First-principles data

We ran G0W0 from r²SCAN on CaGeP2S6 (P21, monoclinic) (start: r²SCAN) and found that its lowest direct QP gap from one-shot GW starting from r2SCAN is 3.49 eV and its energy difference between the lowest direct and fundamental quasiparticle gaps (G₀W₀, r²SCAN starting point) is 0.08 eV.

We ran G0W0 from r²SCAN on K2MoO3S (C2/m, monoclinic) (start: r²SCAN) and found that its lowest direct QP gap from one-shot GW starting from r2SCAN is 5.47 eV and its energy difference between the lowest direct and fundamental quasiparticle gaps (G₀W₀, r²SCAN starting point) is 0.00 eV.

When Ga2Sb2Te5 (P3m1, trigonal) (start: r²SCAN) is calculated with G0W0 from r²SCAN, the lowest direct QP gap from one-shot GW starting from r2SCAN is 0.91 eV and the energy difference between the lowest direct and fundamental quasiparticle gaps (G₀W₀, r²SCAN starting point) is 0.05 eV.

When ZnCN2 (I-4m2) is calculated with G0W0 from r²SCAN, the lowest direct QP gap from one-shot GW starting from r2SCAN is 5.69 eV and the energy difference between the lowest direct and fundamental quasiparticle gaps (G₀W₀, r²SCAN starting point) is 0.62 eV.

When α-BaZr(PO4)2 is calculated with G0W0 from r²SCAN, the lowest direct QP gap from one-shot GW starting from r2SCAN is 7.59 eV and the energy difference between the lowest direct and fundamental quasiparticle gaps (G₀W₀, r²SCAN starting point) is 0.05 eV.

When NaZrO(PO4) (C2/c) is calculated with G0W0 from r²SCAN, the lowest direct QP gap from one-shot GW starting from r2SCAN is 6.96 eV and the energy difference between the lowest direct and fundamental quasiparticle gaps (G₀W₀, r²SCAN starting point) is 0.03 eV.

We ran G0W0 from r²SCAN on Li2TiS3 (Imm2) and found that its lowest direct QP gap from one-shot GW starting from r2SCAN is 2.11 eV and its energy difference between the lowest direct and fundamental quasiparticle gaps (G₀W₀, r²SCAN starting point) is 0.07 eV.

We ran G0W0 from r²SCAN on Mg3ZnO4 (I4/mmm, tetragonal) (start: r²SCAN) and found that its lowest direct QP gap from one-shot GW starting from r2SCAN is 6.58 eV and its energy difference between the lowest direct and fundamental quasiparticle gaps (G₀W₀, r²SCAN starting point) is 1.23 eV.

We ran G0W0 from r²SCAN on rhombohedral CsGeBr3 (R3m, rhombohedral) and found that its lowest direct QP gap from one-shot GW starting from r2SCAN is 2.20 eV and its energy difference between the lowest direct and fundamental quasiparticle gaps (G₀W₀, r²SCAN starting point) is 0.00 eV.

We ran G0W0 from r²SCAN on SrMg2In2N4 (Cm) (start: r²SCAN) and found that its lowest direct QP gap from one-shot GW starting from r2SCAN is 1.84 eV and its energy difference between the lowest direct and fundamental quasiparticle gaps (G₀W₀, r²SCAN starting point) is 0.00 eV.

When TiH4As2O9 (I4, tetragonal) (start: r²SCAN) is calculated with G0W0 from r²SCAN, the lowest direct QP gap from one-shot GW starting from r2SCAN is 6.50 eV and the energy difference between the lowest direct and fundamental quasiparticle gaps (G₀W₀, r²SCAN starting point) is 0.03 eV.

When K2InNbS4 (I-42m, tetragonal) (start: r²SCAN) is calculated with G0W0 from r²SCAN, the lowest direct QP gap from one-shot GW starting from r2SCAN is 2.88 eV and the energy difference between the lowest direct and fundamental quasiparticle gaps (G₀W₀, r²SCAN starting point) is 0.22 eV.

When HgBrF (P-3m1, trigonal) is calculated with G0W0 from r²SCAN, the lowest direct QP gap from one-shot GW starting from r2SCAN is 4.06 eV and the energy difference between the lowest direct and fundamental quasiparticle gaps (G₀W₀, r²SCAN starting point) is 0.04 eV.

Measurements on CdZnSe2 (alloy, F-43m) find a band gap of 2.1 eV (experimental value quoted from Adachi's 2009 compilation). When CdZnSe2 (R3m, rhombohedral) (start: r²SCAN) is calculated with G0W0 from r²SCAN, the lowest direct QP gap from one-shot GW starting from r2SCAN is 2.01 eV and the energy difference between the lowest direct and fundamental quasiparticle gaps (G₀W₀, r²SCAN starting point) is 0.00 eV.

We ran G0W0 from r²SCAN on Li3Mg4TaO8 (Cm, monoclinic) and found that its lowest direct QP gap from one-shot GW starting from r2SCAN is 5.96 eV and its energy difference between the lowest direct and fundamental quasiparticle gaps (G₀W₀, r²SCAN starting point) is 0.00 eV.

When Ra2AcTaO6 (C2/m, monoclinic) is calculated with G0W0 from r²SCAN, the lowest direct QP gap from one-shot GW starting from r2SCAN is 5.53 eV and the energy difference between the lowest direct and fundamental quasiparticle gaps (G₀W₀, r²SCAN starting point) is 0.11 eV.

We ran G0W0 from r²SCAN on TaI3F6 (P1, triclinic) (start: r²SCAN) and found that its lowest direct QP gap from one-shot GW starting from r2SCAN is 3.69 eV and its energy difference between the lowest direct and fundamental quasiparticle gaps (G₀W₀, r²SCAN starting point) is 0.00 eV.

We ran G0W0 from r²SCAN on Y2ZnN2S (R3m, rhombohedral) and found that its lowest direct QP gap from one-shot GW starting from r2SCAN is 2.59 eV and its energy difference between the lowest direct and fundamental quasiparticle gaps (G₀W₀, r²SCAN starting point) is 0.65 eV.

When Mg2TiO4 (Cmmm, orthorhombic) is calculated with G0W0 from r²SCAN, the lowest direct QP gap from one-shot GW starting from r2SCAN is 5.59 eV and the energy difference between the lowest direct and fundamental quasiparticle gaps (G₀W₀, r²SCAN starting point) is 0.12 eV.

Experiment gives RbGeCl3 (P21/m) an optical gap of 3.9 eV (powder, UV-visible absorption edge). We ran G0W0 from r²SCAN on RbGeCl3 (R3m, rhombohedral) and found that its lowest direct QP gap from one-shot GW starting from r2SCAN is 2.98 eV and its energy difference between the lowest direct and fundamental quasiparticle gaps (G₀W₀, r²SCAN starting point) is 0.00 eV.

When Sr2Ca2SbBr5 (Immm, orthorhombic) (start: r²SCAN) is calculated with G0W0 from r²SCAN, the lowest direct QP gap from one-shot GW starting from r2SCAN is 2.96 eV and the energy difference between the lowest direct and fundamental quasiparticle gaps (G₀W₀, r²SCAN starting point) is 0.00 eV.

We ran G0W0 from r²SCAN on CsNaTiO3 (Cmcm, orthorhombic) and found that its lowest direct QP gap from one-shot GW starting from r2SCAN is 6.05 eV and its energy difference between the lowest direct and fundamental quasiparticle gaps (G₀W₀, r²SCAN starting point) is 0.06 eV.

When PbSb2O6-type CaSb2O6 (P-31m, trigonal) is calculated with G0W0 from r²SCAN, the lowest direct QP gap from one-shot GW starting from r2SCAN is 5.92 eV and the energy difference between the lowest direct and fundamental quasiparticle gaps (G₀W₀, r²SCAN starting point) is 0.33 eV.

When Ca2MgN2 (Cmc21, orthorhombic) is calculated with G0W0 from r²SCAN, the lowest direct QP gap from one-shot GW starting from r2SCAN is 2.86 eV and the energy difference between the lowest direct and fundamental quasiparticle gaps (G₀W₀, r²SCAN starting point) is 0.00 eV.

When rhombohedral GeTe (start: r²SCAN) is calculated with G0W0 from r²SCAN, the lowest direct QP gap from one-shot GW starting from r2SCAN is 0.98 eV and the energy difference between the lowest direct and fundamental quasiparticle gaps (G₀W₀, r²SCAN starting point) is 0.18 eV.

We ran G0W0 from r²SCAN on KSnVO4 (Cmcm, orthorhombic) (start: r²SCAN) and found that its lowest direct QP gap from one-shot GW starting from r2SCAN is 3.94 eV and its energy difference between the lowest direct and fundamental quasiparticle gaps (G₀W₀, r²SCAN starting point) is 0.07 eV.

When Ga4SeS3 (R3m, rhombohedral) (start: r²SCAN) is calculated with G0W0 from r²SCAN, the lowest direct QP gap from one-shot GW starting from r2SCAN is 2.72 eV and the energy difference between the lowest direct and fundamental quasiparticle gaps (G₀W₀, r²SCAN starting point) is 0.00 eV.

Experiment gives Rh2O3 (III, Pbca) a band gap of 1.2 eV. When Rh2O3(II) is calculated with G0W0 from r²SCAN, the lowest direct QP gap from one-shot GW starting from r2SCAN is 1.49 eV and the energy difference between the lowest direct and fundamental quasiparticle gaps (G₀W₀, r²SCAN starting point) is 0.01 eV.

When CsSb(CO3)F2 (P21) is calculated with G0W0 from r²SCAN, the lowest direct QP gap from one-shot GW starting from r2SCAN is 7.23 eV and the energy difference between the lowest direct and fundamental quasiparticle gaps (G₀W₀, r²SCAN starting point) is 0.02 eV.

We ran G0W0 from r²SCAN on HfPtSn (F-43m, cubic) and found that its lowest direct QP gap from one-shot GW starting from r2SCAN is 2.36 eV and its energy difference between the lowest direct and fundamental quasiparticle gaps (G₀W₀, r²SCAN starting point) is 1.21 eV.

Measurements on Mg3P2 (Ia-3) find a band gap of 1.6 eV (approximate value). When Mg3P2 (P-3m1, trigonal) is calculated with G0W0 from r²SCAN, the lowest direct QP gap from one-shot GW starting from r2SCAN is 3.01 eV and the energy difference between the lowest direct and fundamental quasiparticle gaps (G₀W₀, r²SCAN starting point) is 0.74 eV.

We ran G0W0 from r²SCAN on PdBrF (P3m1, trigonal) and found that its lowest direct QP gap from one-shot GW starting from r2SCAN is 2.41 eV and its energy difference between the lowest direct and fundamental quasiparticle gaps (G₀W₀, r²SCAN starting point) is 0.07 eV.